C3H15Cl3MnNO3P (P21): calculated and measured properties

### Volume
| source | value | notes |
|---|---|---|
| r2SCAN+rVV10 | 10.16 Å³/atom | calculated |
| experiment | 10.66 Å³/atom | 290 K, diffraction |